- Cd4S2SeTe [P3m1]: GGA-PBEsol lattice constant a 4.281 Å, lattice constant c 14.04 Å, density 5.367 g/cm³, mean distance to the nearest neighbour 2.577 Å
- gamma-TiH [P42/mmc]: GGA-PBE lattice constant a 2.947 Å, lattice constant c 4.595 Å, density 4.067 g/cm³, mean distance to the nearest neighbour 1.868 Å
- trigonal ScInAlN3 [P3m1], +0.75% strain applied along the [11-20] axis: r²SCAN lattice constant a 3.124 Å, lattice constant c 30.50 Å, density 5.864 g/cm³, mean distance to the nearest neighbour 2.170 Å, shortest distance from Sc to its first shell of neighbours 2.203 Å, longest distance from Sc to its first shell of neighbours 2.238 Å
- monoclinic NiN6H12O4 [C2/m]: r2SCAN+rVV10 lattice constant a 10.46 Å, lattice constant b 6.580 Å, lattice constant c 5.758 Å, density 2.019 g/cm³, mean distance to the nearest neighbour 1.128 Å, β of the conventional cell 114.8 ° [expt.: a = 10.628, b = 6.887, c = 5.974 Å (single crystal, 295 K, single-crystal X-ray diffraction, on the paper's own axes), density 1.82 g/cm³ (trans, monoclinic, 295 K)]
- SbSBr [Pnma]: PBE+D3(BJ) lattice constant a 8.181 Å, lattice constant b 3.930 Å, lattice constant c 9.724 Å, density 4.966 g/cm³, mean distance to the nearest neighbour 2.656 Å, shortest distance from Sb to its first shell of neighbours 2.513 Å [expt.: a = 8.2, b = 3.95, c = 9.7 Å (diffraction, on the paper's own axes), density 4.94 g/cm³ (298 K, X-ray)]
- Ni2In-type Mn2Sn [P63/mmc], -1% strain applied along the [1-100] axis: GGA-PBE lattice constant a 4.468 Å, lattice constant c 5.475 Å, density 7.957 g/cm³, mean distance to the nearest neighbour 2.637 Å, shortest distance from Mn to its first shell of neighbours 2.586 Å, longest distance from Mn to its first shell of neighbours 2.946 Å [expt.: unstrained Mn2Sn (Ni2In type, P63/mmc): a = 4.379, c = 5.486 Å]
- orthorhombic IrPtO4 [Cmmm], -1% strain applied along the [100] axis: GGA-PBE lattice constant a 6.370 Å, lattice constant b 6.470 Å, lattice constant c 3.224 Å, density 11.28 g/cm³, mean distance to the nearest neighbour 1.984 Å, shortest distance from O to its first shell of neighbours 1.982 Å
- Ru7Co [P4/mmm], +0.8% uniaxial strain along [001]: GGA-PBEsol lattice constant a 5.265 Å, lattice constant c 3.759 Å, density 12.21 g/cm³, mean distance to the nearest neighbour 2.609 Å, shortest distance from Ru to its first shell of neighbours 2.588 Å, longest distance from Ru to its first shell of neighbours 2.676 Å
- hexagonal Hf9WFe3P [P63/mmc]: GGA-PBE lattice constant a 8.455 Å, lattice constant c 8.355 Å
- orthorhombic HfTiN [Pmn21]: GGA-PBE lattice constant a 3.149 Å, lattice constant b 5.206 Å, lattice constant c 5.115 Å, density 9.517 g/cm³, mean distance to the nearest neighbour 2.145 Å
- Ta10Ge5Si [Fmm2], +1.2% biaxial strain in the (001) plane: GGA-PBEsol lattice constant a 9.428 Å, lattice constant b 12.08 Å, lattice constant c 9.229 Å, density 13.91 g/cm³, mean distance to the nearest neighbour 2.613 Å, shortest distance from Ge to its first shell of neighbours 2.489 Å
- LaIrGe3 [I4mm], at 6 GPa: GGA-PBE lattice constant a 4.397 Å, lattice constant c 10.00 Å, density 9.430 g/cm³, mean distance to the nearest neighbour 2.577 Å, shortest distance from Ir to its first shell of neighbours 2.389 Å, longest distance from Ir to its first shell of neighbours 2.444 Å [expt.: LaIrGe3 (I4mm) at ambient pressure: a = 4.434 Å (single crystal, 300 K, single-crystal X-ray diffraction)]
- tetragonal ordered Ba0.5Sr0.5TiO3 [P4/mmm], -3% strain applied along the [001] axis: GGA-PBEsol lattice constant a 3.972 Å, lattice constant c 7.641 Å, density 5.740 g/cm³, mean distance to the nearest neighbour 2.103 Å, shortest distance from Ba to its first shell of neighbours 2.801 Å, longest distance from Ba to its first shell of neighbours 2.808 Å
- monoclinic RbNiGe3O8 [C2]: PBE+U lattice constant a 9.319 Å, lattice constant b 13.98 Å, lattice constant c 7.582 Å, β of the conventional cell 116.3 °
- trigonal ordered W0.5Mo0.5S0.5Se1.5 [P3m1], -1.5% (0001) biaxial strain: PBE+D3(BJ) lattice constant a 3.198 Å, lattice constant c 25.35 Å, density 8.119 g/cm³, mean distance to the nearest neighbour 2.481 Å, shortest distance from Mo to its first shell of neighbours 2.401 Å, longest distance from Mo to its first shell of neighbours 2.521 Å
- CrVSe4 [Cmmm], at 5 GPa: LDA lattice constant a 8.090 Å, lattice constant b 8.131 Å, lattice constant c 3.279 Å, density 6.448 g/cm³, mean distance to the nearest neighbour 2.345 Å, mean distance from the Cr site to its 6 nearest neighbours 2.339 Å
- monoclinic In3Ga3As4Sb2 [Cm]: GGA-PBEsol lattice constant a 15.80 Å, lattice constant b 4.256 Å, lattice constant c 10.15 Å, density 5.552 g/cm³, mean distance to the nearest neighbour 2.533 Å, β of the conventional cell 105.9 °
- orthorhombic Mn2FeCo [Immm], +2.4% (001) biaxial strain: GGA-PBEsol lattice constant a 2.790 Å, lattice constant b 4.043 Å, lattice constant c 7.844 Å, density 8.432 g/cm³, mean distance to the nearest neighbour 2.403 Å, shortest distance from Fe to its first shell of neighbours 2.400 Å
- AuCuSn2 [Pmma], -1.5% uniaxial strain along [010]: GGA-PBE lattice constant a 5.451 Å, lattice constant b 4.160 Å, lattice constant c 7.620 Å, density 9.572 g/cm³, mean distance to the nearest neighbour 2.720 Å, shortest distance from Au to its first shell of neighbours 2.725 Å
- TaWCN [Pmm2]: GGA-PBEsol lattice constant a 2.848 Å, lattice constant b 2.921 Å, lattice constant c 5.052 Å, density 15.44 g/cm³, mean distance to the nearest neighbour 2.202 Å, shortest distance from Ta to its first shell of neighbours 2.209 Å
- orthorhombic MoNBr [Cmmm], 6 GPa: GGA-PBE lattice constant a 6.569 Å, lattice constant b 9.351 Å, lattice constant c 3.086 Å, density 6.652 g/cm³, mean distance to the nearest neighbour 2.174 Å, mean distance from the Mo site to its first shell of neighbours 2.009 Å
- rhombohedral Zr2Ti4NbN7 [R-3m], +0.5% (0001) biaxial strain: GGA-PBE lattice constant a 3.111 Å, lattice constant c 52.88 Å, density 6.346 g/cm³, mean distance to the nearest neighbour 2.183 Å, shortest distance from Zr to its first shell of neighbours 2.249 Å, longest distance from Zr to its first shell of neighbours 2.259 Å
- orthorhombic zirconium cobalt trihydride [Cmcm], spin-restricted: GGA-PBEsol (remark: doubtful: the k-mesh, or the interpolation on it, may be too coarse) lattice constant a 3.520 Å, lattice constant b 10.27 Å, lattice constant c 4.220 Å, density 6.668 g/cm³ [expt.: ZrCoH3 (Cmcm): a = 3.527, b = 10.463, c = 4.343 Å (powder, 298 K, diffraction, on the paper's own axes), density 6.5 g/cm³]
- trigonal ordered SnS1.5Se0.5 [P3m1]: PBE+D3(BJ) lattice constant a 3.705 Å, lattice constant c 11.69 Å, density 4.928 g/cm³, mean distance to the nearest neighbour 2.609 Å
- MnP-type nickel monosilicide [Pnma]: GGA-PBE lattice constant a 5.190 Å, lattice constant b 3.352 Å, lattice constant c 5.623 Å, density 5.892 g/cm³, mean distance to the nearest neighbour 2.288 Å, shortest distance from Ni to another atom 2.288 Å [expt.: a = 5.178, b = 3.331 Å (orthorhombic Pnma, Pnma setting, powder XRD, on the paper's own axes), density 5.92 g/cm³ (orthorhombic, theoretical density)]
- tetragonal strontium tin oxide [I4/mcm]: r²SCAN lattice constant a 5.685 Å, lattice constant c 8.241 Å, density 6.342 g/cm³, mean distance to the nearest neighbour 2.165 Å, shortest distance from Sn to its first shell of neighbours 2.053 Å, longest distance from Sn to its first shell of neighbours 2.060 Å [expt.: SrSnO3 (perovskite, Pnma): density 6.434 g/cm³ (from unit-cell volume)]
- Cd2Zn2Se3Te [Cm], -3% biaxial strain in the (001) plane: r²SCAN lattice constant a 15.17 Å, lattice constant b 4.099 Å, lattice constant c 7.494 Å, density 5.681 g/cm³, mean distance to the nearest neighbour 2.526 Å, shortest distance from Zn to its first shell of neighbours 2.459 Å
- hollandite-type KIr4O8 [I4/m], +2% strain applied along the [001] axis: GGA-PBE lattice constant a 10.02 Å, lattice constant c 3.277 Å, density 9.450 g/cm³, mean distance to the nearest neighbour 2.078 Å, shortest distance from Ir to its first shell of neighbours 1.970 Å, longest distance from Ir to its first shell of neighbours 2.093 Å [expt.: unstrained KIr4O8 (I4/m): a = 10.049, c = 3.15 Å (110 K, diffraction)]
- tetragonal ordered Hf0.5Ti0.5O2 [P-421m], -0.8% (110) biaxial strain: GGA-PBE lattice constant a 4.751 Å, lattice constant c 6.165 Å, density 6.931 g/cm³, mean distance to the nearest neighbour 1.977 Å, shortest distance from Ti to its first shell of neighbours 1.941 Å, longest distance from Ti to its first shell of neighbours 2.037 Å [expt.: unstrained Hf0.5Ti0.5O2 (Pbcn): density 7.21 g/cm³]
- orthorhombic CuBiSCl2 [Cmcm]: r2SCAN+D3(BJ) lattice constant a 4.010 Å, lattice constant b 12.55 Å, lattice constant c 8.473 Å, density 5.846 g/cm³, mean distance to the nearest neighbour 2.543 Å [expt.: a = 3.978, b = 12.763, c = 8.604 Å (orthorhombic Cmcm, precession-assisted 3D electron diffraction, on the paper's own axes)]
- rhombohedral ordered AlP0.5Sb0.5 [R3m], 4 GPa: r²SCAN lattice constant a 4.040 Å, lattice constant c 19.94 Å, density 3.654 g/cm³, mean distance to the nearest neighbour 2.414 Å, shortest distance from Sb to its first shell of neighbours 2.552 Å, longest distance from Sb to its first shell of neighbours 2.611 Å
- tetragonal CaFeCoAs2 [I-4m2]: GGA-PBE lattice constant a 3.885 Å, lattice constant c 11.17 Å, density 6.002 g/cm³, mean distance to the nearest neighbour 2.481 Å